Calculated properties

[r²SCAN] tetragonal MnCuSi2P4 (I-4): formation energy = -0.28 eV atom⁻¹
[Boltzmann equation in the hybrid HSE06] 3R-CuRhO2, temperature: 300: average lattice thermal conductivity at 300 K (HSE06) = 112.4 W/(m K), smallest principal value of the HSE06 BTE lattice thermal conductivity tensor at 300 K = 101.82 W/(m K), lattice thermal conductivity anisotropy ratio κ_max/κ_min at 300 K (BTE, HSE06) = 1.16, mean relative phonon linewidth at 300 K (BTE, HSE06) = 0.30 %, relative weight of the Wigner coherence term in κ_lat at 300 K (BTE with the HSE06 hybrid functional) = 0.00 %
[r²SCAN] tetragonal Pt3SeS2 (P42/mmc), temperature: 300: κL along c at 300 K (r2SCAN-BTE) = 32.64 W/(m K)
[r²SCAN] K8Al2O7 (Pa-3): atomic volume = 17.6 Å^3/atom
[r²SCAN] orthorhombic TaW2C2N (Amm2): atomic volume = 10.6 Å^3/atom
[r2SCAN+rVV10] tetragonal Ag2MgSiTe4 (I-42m), temperature: 300: lattice contribution to the thermal conductivity at 300 K, maximized over direction (Boltzmann equation, r2SCAN functional) = 1.09 W/(m K), isotopically pure average lattice thermal conductivity at 300 K (r2SCAN, BTE) = 0.98 W/(m K), fractional four-phonon contribution to the inverse lifetime of heat-carrying phonons at 300 K from Boltzmann transport theory at the r2SCAN level = 28.1 %, phonon mean free path at 50% cumulative lattice thermal conductivity at 300 K (BTE, r2SCAN) = 10.8 nm, BTE-calculated LTC along the a axis at 300 K using r2SCAN = 1.09 W/(m K), BTE-calculated b-direction phonon thermal conductivity κph at 300 K in r2SCAN = 1.09 W/(m K)
[r2SCAN, at 300 K with vibrations] scheelite-type ZrGeO4: r2SCAN volume at 300 K including vibrational effects = 10.57 Å^3/atom; vs experiment: volume = 10.41 Å³/atom (diffraction)
[r²SCAN] Ca2Zn3Al5 (Ibam): rms Fermi velocity = 7.40 10⁵ m/s, intermediate plasma frequency ωp normalized to the smallest ωp = 1.3
[r2SCAN+U] monoclinic LaRhWO6 (C2/m): ε(0) = 18.3
[r²SCAN] tetragonal Ru2Si (I4/mmm): mass density = 9.92 g/cm³, formation energy ΔEcp relative to the most competing phases = 69 meV per atom, E_coh per atom = 6.12 eV atom⁻¹, total DOS at the Fermi energy = 0.84 per eV per atom; vs experiment: Ru2Si (orthorhombic, Pnma): density = 9.75 g/cm³
[r²SCAN] orthorhombic Ba2Au3Ga5 (Ibam): magnetic moment per atom = 0.00 μ_B/atom
[AMSET without the carriers' screening of phonons (r2SCAN's bands fitted to HSE06's, with spin-orbit coupling)] tetragonal AgZnAuSiTe4 (I-4), temperature: 300, bands: hse06, carriers: electrons, doping: 19: electron mobility at 300 K (AMSET) = 822 cm²/Vs, electron drift mobility along the second-best axis at T = 300 K from AMSET = 753 cm²/Vs, relative contribution of polar optical phonons to electron scattering in the pure crystal at 300 K = 95 %, polar optical phonon scattering rate of electrons in the pure crystal at 300 K = 17.5 per ps, AMSET-calculated mobility at 300 K for an electron concentration of 10¹⁹ cm⁻³ = 369 cm²/Vs, σ (AMSET, ne = 10¹⁹ cm⁻³, T = 300 K) = 591 S/cm
[r²SCAN] cubic Sc2RuIr (Fm-3m): mass density = 9.69 g/cm³, formation energy ΔEcp relative to the most competing phases = -11 meV per atom, total DOS at the Fermi energy = 0.46 per eV per atom
[r²SCAN] Sc3TiTa (Pnma): mass density = 5.59 g/cm³, formation energy ΔEcp relative to the most competing phases = 113 meV per atom, E_coh per atom = 4.83 eV atom⁻¹, total DOS at the Fermi energy = 0.62 per eV per atom
[r²SCAN] Na4LiAgAl2F12 (R3), (10-14) surface: specific surface energy = 0.61 J/m²
[r²SCAN] rhombohedral SnSb4As3 (0001) (R3m): specific surface energy = 0.15 J/m²